| Compound | Symmetry | Method | Remark | Result | observed |
|---|---|---|---|---|---|
| rhombohedral zirconium carbosulfide (Zr2CS) | R3m | r2SCAN | - | ρλ product along the least favorable axis 171 ×10⁻¹⁶ Ω m² | - |
| trigonal PuCrMgO6 | P-31c | r2SCAN+U | - | mean Mg Bader volume 4.5 Å^3; mean Cr Bader volume 7.1 Å^3; mean Pu Bader volume 13.4 Å^3; mean O Bader volume 12.3 Å^3 | - |
| tetragonal Pd3Ca2GeSi4 | P-4m2 | r2SCAN | - | hyperbolic window width 0.00 eV; mean interband ε″ (800–2500 nm) 35 | - |
| monoclinic Y11Pr4S22 | C2/m | r2SCAN | - | density of states at the Fermi energy 0.069 per eV per atom | - |
| rhombohedral IrScF6 | R-3 | r2SCAN | - | E_form -2.88 eV per atom | - |
| SrAg5 | P6/mmm | r2SCAN | - | bulk modulus B 70 GPa | - |
| monoclinic YLiI4 | P2/m | r2SCAN+rVV10 | - | electron effective mass parallel to the layers 0.66 m₀; electron DOS mass m_de 1.7 m₀; conduction-band effective DOS at 300 K 5.5e+19 cm⁻³; splitting between the lowest and second-lowest conduction bands 1.32 eV; hole effective mass 1.3 m₀; in-plane hole effective mass 2.6 m₀ | - |
| tetragonal BiSnPd6 | P4/mmm | r2SCAN | - | density of states at the Fermi energy including spin-orbit interaction 0.43 per eV per atom | - |
| tetragonal Rh5TiY4 | P4/mmm | r2SCAN | - | unscreened free-carrier plasma energy ħω_p 3.89 eV; smallest principal value of unscreened ħω_p 3.81 eV; lowest plasmon energy 11.03 eV; localised surface plasmon Q factor (−ε_1/ε_2) for 633 nm light 0.20; percentage of solar radiation absorbed by an opaque slab 41 %; VLT (10 nm film) 38 % | - |
| monoclinic C14H16N2O4 | Pc | r2SCAN+SOC | - | energy separation of the spin-split valence bands 0.00 meV; spin splitting of the conduction band 0.00 meV | - |
| triclinic arsenic selenide (As2Se3) | P-1 | r2SCAN+rVV10 | - | E_form -0.12 eV per atom | As2Se3 (P21/c): formation enthalpy = -85.9 kJ/mol (at 298 K, by fluorine combustion calorimetry) |
| monoclinic TaMn2Ba3O9 | C2/m | r2SCAN+U shifted to the HSE06 gap | - | refractive index in the long-wavelength limit 2.58; electronic part of the relative permittivity (ε_el) 6.64; static electronic birefringence 0.537; birefringence (λ = 589 nm) 0.511; direct absorption edge (α = 1 μm⁻¹) 1.79 eV; calculated excess of the optical onset over the energy gap 0.03 eV | - |
| orthorhombic CoSc2Si2 | Pbam | r2SCAN | - | magnitude of C_Q(Co) 29.9 MHz; Co NQR frequency ν_NQR (highest line) 6.29 MHz; electric field gradient V_zz at Si 2.65 ×10²¹ V/m²; EFG asymmetry parameter η at the Si site 0.59 | - |
| rhombohedral Nd4Si3S12 | R3c | r2SCAN | - | mean Nd Bader volume 19.0 Å^3; mean Si Bader volume 5.5 Å^3; mean S Bader volume 27.7 Å^3 | - |
| monoclinic GaRuY4 | C2/c | r2SCAN | - | Ga magnetic moment -0.05 Bohr magnetons | - |
| monoclinic NiCu2Rb3F9 | C2 | r2SCAN+U | - | nearest-neighbour Cu–F distance 1.89 Å; nearest-neighbour Ni–F distance 1.97 Å; nearest-neighbour Rb–F distance 2.82 Å | - |
| orthorhombic Al3NiZr | Pnma | r2SCAN | metallic, and in good metals electrons carry most of the heat | Pugh ratio (K/G) 1.62; longitudinal sound velocity v_L 6.90 km/s; S-wave velocity V_S 4.01 km/s; average elastic wave velocity v_m 4.45 km/s; Debye temp. 528 K; κ_ph,min 1.3 W/(m·K) | - |
| orthorhombic Bi2Sc5As2 | Cmce | r2SCAN | - | net spin magnetic moment including spin–orbit interaction 2.63 μB per formula unit | - |
| tetragonal Pt2Ti2La | I4/mmm | r2SCAN | metallic, and in good metals electrons carry most of the heat | Pugh ratio (K/G) 3.25; longitudinal sound velocity v_L 4.24 km/s; S-wave velocity V_S 1.98 km/s; average elastic wave velocity v_m 2.23 km/s; Debye temp. 242 K; κ_ph,min 0.60 W/(m·K) | - |
| tetragonal CrSrF4 | I4/mcm | r2SCAN+U | - | electric field gradient V_zz at Sr 2.95 ×10²¹ V/m²; EFG asymmetry parameter η at the Sr site 0.00; magnitude of C_Q(Sr) 21.7 MHz; Sr NQR frequency ν_NQR (highest line) 3.62 MHz; electric field gradient V_zz at Cr 0.90 ×10²¹ V/m²; EFG asymmetry parameter η at the Cr site 0.68 | - |
| orthorhombic Al2MoO10Se2 | Pnma | r2SCAN | - | E_hull 0.0 meV atom⁻¹; atomization energy per atom 5.07 eV per atom; theoretical density 4.12 g/cm3 | - |
| orthorhombic In5La3 | Cmcm | r2SCAN | - | hyperbolic window width 0.00 eV; mean interband ε″ (800–2500 nm) 34 | - |
| KF4 | P4/mbm | r2SCAN | - | effective mass of holes in the a–b plane 5.5 m₀; hole eff. mass (c direction) 26 m₀ | - |
| triclinic C12H34Gd2N2O26P4 | P-1 | r2SCAN+rVV10 | - | linear pressure coefficient of E_g 34.2 meV/GPa; calculated derivative of the band gap with respect to ln V -1.04 eV; calculated volume deformation potential of the minimum direct band gap -0.92 eV; fractional change in magnetic moment per fractional change in volume 0.00; bulk modulus (K) 30.5 GPa | - |